First-principles data

Within PBEsol, a sheet of AgPb4O4Cl is found to have a calculated smallest direct gap of 2.936 eV. Within RPBE, tetragonal NiCdCa<sub>2</sub>O<sub>6</sub> (space group P4/mmm) is found to have a net moment of 0.2 μB per atom. Within GFN1-xTB (tight binding), willemite-II Si<sub>3</sub>N<sub>4</sub> (+1.6% axial strain in the [001] direction) is found to have an energy relative to the unstrained cell of 1.627 meV/atom and a uniaxial stress, positive in tension of 3.168 GPa. Within r²SCAN, triclinic FeKGe<sub>3</sub>O<sub>8</sub> (space group P-1) is found to have a largest spin moment on one atom of 4.070 μB. tetragonal SnF<sub>2</sub> (space group P4<sub>1</sub>2<sub>1</sub>2) (P41212 before optimization) was studied in HSE06@PBE, where its calculated band gap equals 4.1 eV. Within PBE, rhombohedral Sn<sub>3</sub>ZrS<sub>8</sub> (space group R-3m) is found to have an energy of formation of -0.6 eV per atom. TiO<sub>2</sub>(B) (space group C2/m) (under biaxial strain of -1.5% in the (001) plane) was studied in GFN1-xTB (tight binding) (remark: doubtful), where its hole mass (harmonic mean over directions) equals 2.798 m_e. Measurements on unstrained TiO2 (anatase, I41/amd) find a hole mass of 0.8 m_e. orthorhombic WTa (space group Cmmm) (-1.5% axial strain in the [010] direction) was studied in EAM (force field), where its lowest optical phonon at the zone centre (negative if imaginary) equals 102.6 cm⁻¹. Within r²SCAN, BaSnS2 (space group P21/c) (+2% uniaxial strain along [010], other dimensions held) is found to have a lowest optical phonon at the zone centre (negative if imaginary) of 22.67 cm⁻¹, a mean electronic relative permittivity of 6.155 and a long-wavelength refractive index (mean over directions) of 2.481. tetragonal TaInBa<sub>2</sub>O<sub>6</sub> (space group P4/mmm) (under biaxial strain of -0.5% in the (110) plane) was studied in PBE (remark: doubtful), where its hole mass (harmonic mean over directions) equals 0.641 m_e. Within PBE, ScInGaN3 (space group P3m1) (-1.6% biaxial strain in the (10-10) plane) is found to have a volume of 11 Å³ per atom. tetragonal HfO<sub>2</sub> (space group P4<sub>2</sub>/nmc) (under biaxial strain of +2% in the (001) plane) was studied in PBEsol (remark: without LO-TO splitting), where its top optical phonon equals 649 cm⁻¹. Experimentally, unstrained HfO2 (P21/c) has a highest zone-centre phonon of 773 cm⁻¹ (Raman scattering).